Formula & Space group & System & Method & Remark & Result & measured \\
\hline
LaCdSbO & P4/nmm & - & PBEsol, with the gap widened to HSE06's & - & optical dielectric constant ε$_∞$ with the gap opened to match HSE06 10.9; static dielectric constant with the band gap corrected to the HSE06 value 31.3 & - \\
indium aluminum phosphide (InAlP$_2$) & P-4m2 & - & PBEsol, with the gap widened to HSE06's & - & optical dielectric constant ε$_∞$ with the gap opened to match HSE06 8.3; static dielectric constant with the band gap corrected to the HSE06 value 10.9 & - \\
neodymium gallium germanide (Nd$_2$Ga$_2$Ge) & Cmcm & - & r²SCAN & - & E$_{form}$ -0.87 eV per atom & - \\
Cu$_3$(SeO$_3$)$_2$F$_2$ & C2/m & - & r²SCAN, with a whole hole & - & σ$_{abs}$ at the first O K-edge XAS peak (FCH) 1.296 Mb; position of the lowest-energy peak in the oxygen K-edge X-ray absorption spectrum calculated with a full 1s core hole 532.04 eV; first-inflection energy of the oxygen K absorption edge with a full 1s core hole 530.1 eV; photon energy of the most intense O 1s NEXAFS resonance with a full core hole 532.0 eV & - \\
yttrium oxyselenide & P-3m1 & - & r²SCAN+rVV10 & - & bulk modulus B 121 GPa & - \\
Mo3N2 & R-3m & (10-11) surface & r²SCAN & - & surface formation energy 2.65 J/m2 & - \\
Bi$_4$Sb$_3$Te & Pm & - & r²SCAN & - & minimum over directions of the r2SCAN phonon-limited resistivity ρ at 300 K 67.16 uOhm cm & - \\
strontium titanium nitride (SrTiN$_2$) & P4/nmm & - & HSE & - & computed E$_{gap}$ 1.96 eV & band gap 1.63 eV (polycrystal, optical absorption edge) \\
tungsten nickel boride (W$_2$NiB$_2$) & Immm & - & HSE06, intrinsic part, bands filled at 300 K & - & spin Hall conductivity (HSE06) -1658 ħ/e S/cm; collinear spin Hall conductivity from HSE06 with spins parallel to the spin current 387 ħ/e S/cm & - \\
TlTeS & P1 & - & HSEsol & - & computed E$_{gap}$ 1.29 eV & - \\
barium zirconium oxide (Ba$_2$Zr$_7$O$_{16}$) & R-3 & - & Boltzmann equation in r²SCAN & - & relative coherence contribution to the lattice thermal conductivity at 300 K (BTE, r2SCAN) 13.84 %; ratio of maximum to minimum directional lattice thermal conductivity at 300 K from the Boltzmann transport equation with the r2SCAN functional 1.33; minimum over directions of the lattice thermal conductivity κ$_l$ at 300 K from r2SCAN Boltzmann transport 4.46 W m-1 K-1; average frequency-normalised phonon linewidth at 300 K (Boltzmann transport, r2SCAN) 2.55 %; directionally averaged lattice thermal conductivity κ$_L$ at 300 K from the r2SCAN phonon BTE 4.95 W m-1 K-1; direction-averaged κ$_L$ (r2SCAN, 300 K, 20 nm grains) 2.28 W m-1 K-1 & - \\
LaAgIn$_5$ intermetallic & P4/mmm & (112) facet & r²SCAN+rVV10 & - & surface formation energy 0.79 J/m2 & - \\
Sr2Nb5O9 & P4/mmm & - & r²SCAN, from the optical spectrum & - & free-carrier plasma energy 3.09 eV & - \\
barium hafnium oxide (Ba$_4$Hf$_3$O$_{10}$) & I4/mmm & temperature: 300 & HSE & - & lattice thermal conductivity along the c axis at 300 K (BTE, HSE06) 2.44 W m-1 K-1 & - \\
BaZnGa intermetallic & P-6m2 & - & r²SCAN & - & intermediate-to-maximum principal plasma frequency ratio 1; planar-surface α$_s$ 43 %; daylight transmittance at a film thickness of 10 nm 50 %; −ε′/ε″ (633 nm) 0.74; R(633 nm) 58 %; difference in %R between polarizations (λ = 633 nm) 34 points & - \\
ScSbSe$_3$ & R3m & - & DD-RSH-CAM with spin-orbit coupling & - & computed E$_g$^dir − E$_g$ (DD-RSH-CAM) 0.00 eV & - \\
Ge$_3$Te$_4$ & R-3m & - & r²SCAN+rVV10 & - & κ-weighted median phonon MFP (r2SCAN, BTE, 300 K) 10.6 nm; four-phonon scattering rate of heat-carrying phonons normalized to their total rate at 300 K (Boltzmann equation, r2SCAN functional) 9.8 % & - \\
MgAlCrO4 & Imma & - & Boltzmann equation in r²SCAN+U & without scattering by spins & ratio of maximum to minimum directional lattice thermal conductivity at 600 K from the Boltzmann transport equation with r2SCAN+U 1.11; smallest principal value of the lattice thermal conductivity tensor at 600 K from the Boltzmann transport equation with r²SCAN+U 16.27 W m-1 K-1; mean phonon thermal conductivity κ$_{ph}$ at 600 K calculated using r2SCAN with a Hubbard U correction 17.46 W m-1 K-1 & - \\
Zr$_5$Rh$_2$In$_4$ intermetallic & Pbam & - & r²SCAN, with independent particles & - & film k at 365 nm 2.67; refractive index n of the film at 365 nm 2.54 & - \\
BaZnBiAs & I4/mmm & (114) surface & r²SCAN+rVV10 & - & surface formation energy 0.69 J/m2 & - \\
LaAg8Al4 & I4/mmm & - & r²SCAN & - & shear modulus μ 30 GPa; elastic modulus (E) 82 GPa & - \\
Ba5(BO3)3(CN) & C2221 & - & Boltzmann equation in r²SCAN & - & average frequency-normalised phonon linewidth at 300 K (Boltzmann transport, r2SCAN) 53.73 % & - \\
Fe$_4$Ni$_3$ intermetallic & P-1 & - & r²SCAN & - & V/N 11.3 A^3/atom & - \\
stannite Cu$_2$ZnGeTe$_4$ & - & temperature: 300 & HSE & k-mesh untested & lattice thermal conductivity along the most conductive direction at 300 K from the Boltzmann transport equation with HSE06 8.68 W m-1 K-1; directionally averaged lattice thermal conductivity κ$_L$ of the isotopically pure crystal at 300 K from the HSE06 phonon BTE 8.27 W m-1 K-1; lattice thermal conductivity along the a axis at 300 K from the Boltzmann transport equation with HSE06 8.68 W m-1 K-1; κ$_{lat}$ along the b axis at 300 K from the phonon Boltzmann equation in HSE06 8.68 W m-1 K-1; lattice thermal conductivity along the c axis at 300 K (BTE, HSE06) 6.95 W m-1 K-1 & thermal conductivity 3.8 W/(m K) (295 K, less the electrons' part, room-temperature lattice conductivity) \\